Simulation summary

At the PBEsol level, Hf3Ti2N5 (R-3m) shows an a-axis length of 3.107 Å and a c-axis lattice parameter of 37.86 Å.
According to PBEsol, orthorhombic PdSi has an a-axis length of 5.545 Å, a b-axis lattice constant of 3.452 Å and a c-axis lattice parameter of 6.077 Å. Experimentally, PdSi (Pnma) has a = 5.65, b = 3.4, c = 6.15 Å (powder, X-ray diffraction, on the paper's own axes).
At the PBE level, BaMg2P2 (P-3m1) shows an a-axis length of 4.387 Å, a c-axis lattice parameter of 7.619 Å, a mass per unit volume of 3.241 g cm⁻³, a nearest-neighbor distance averaged over all atoms of 2.768 Å and a min. internuclear distance of 2.635 Å. Measurements on it find a = 4.367 Å (powder, Guinier X-ray diffraction).
At the PBE level, Sb substituting for Ti in TiSi5C6 (P3m1) (1 in 4) shows an a-axis length of 3.140 Å, a c-axis lattice parameter of 15.60 Å, a mean dopant–neighbour distance over the 4 closest atoms of 2.089 Å and an atomic volume change ΔΩ/Ω_0 of 0.898 %.
According to r2SCAN, a substitutional C impurity at the N site (C_N) (site 3 of 3) in Ga5AlN6 (P31m) (5.56% C) has an a-axis length of 5.501 Å, a c-axis lattice parameter of 5.194 Å, a mean dopant–neighbour distance over the 4 closest atoms of 1.958 Å and an atomic volume change ΔΩ/Ω_0 of 0.762 %.
At the PBE level, HfO2 (Pca21) shows an a-axis length of 5.268 Å, a b-axis lattice constant of 5.048 Å and a c-axis lattice parameter of 5.079 Å.
At the r2SCAN level, a substitutional Co impurity at the Cr site (Co_Cr) in CrF3 (R-3c) (1 in 8) shows an a-axis length of 4.902 Å, a c-axis lattice parameter of 13.29 Å, a mean dopant–neighbour distance over the 6 closest atoms of 1.935 Å and an atomic volume change ΔΩ/Ω_0 of 0.179 %.
At the PBE level, C14 HfOs2 shows an a-axis length of 5.209 Å and a c-axis lattice parameter of 8.569 Å. As measured, it has a = 5.184, c = 8.468 Å (C14).
According to PBE, ZrNbFe4 (F-43m) has an a-axis length of 6.913 Å.
At the PBEsol level, Sn4S7Te (R3m) shows an a-axis length of 7.516 Å and a c-axis lattice parameter of 17.90 Å.
At the PBEsol level, a substitutional Ru impurity at the Fe site (Ru_Fe) in Bi2FeAlO6 (R3) (1 in 4) (remark: not the ground state) shows an a-axis length of 5.482 Å, a c-axis lattice parameter of 13.48 Å, a mean dopant–neighbour distance over the 6 closest atoms of 2.025 Å and an atomic volume change ΔΩ/Ω_0 of -0.239 %.
According to PBE, a film with its surfaces parallel to the (010) planes of SnO2 (about 12 Å thick) has an a-axis length of 4.778 Å, a b-axis lattice constant of 5.293 Å, a nearest-neighbor distance averaged over all atoms of 2.038 Å and a z_max − z_min of the atomic positions of 10.60 Å.
According to PBEsol, L12 Pd3Fe (Pm-3m) has an a-axis length of 3.825 Å, a mass per unit volume of 11.13 g cm⁻³, a nearest-neighbor distance averaged over all atoms of 2.705 Å and a min. internuclear distance of 2.705 Å. Measurements on it find a = 3.848 Å (L1_2).
At the PBE level, a substitutional Sn impurity at the Al site (Sn_Al) in CuAlGe2P4 (I-4) (1 in 4) shows an a-axis length of 5.504 Å, a c-axis lattice parameter of 10.86 Å, a mean dopant–neighbour distance over the 4 closest atoms of 2.563 Å and an atomic volume change ΔΩ/Ω_0 of 2.362 %.
At the PBE level, a substitutional As impurity at the Sb site (As_Sb) (4-fold site) in Ir3Ge7-type Mo3Sb7 (7.14% As) shows an a-axis length of 9.613 Å, a mean dopant–neighbour distance over the 4 closest atoms of 2.756 Å and an atomic volume change ΔΩ/Ω_0 of -1.424 %.
According to r2SCAN, a substitutional Br impurity at the S site (Br_S) (4-fold site) in a sheet of CaBiS2F (25% Br) has an a-axis length of 3.885 Å, a z_max − z_min of the atomic positions of 12.30 Å, a mean dopant–neighbour distance over the 4 closest atoms of 3.362 Å and a change in the in-plane area per atom of -2.489 %.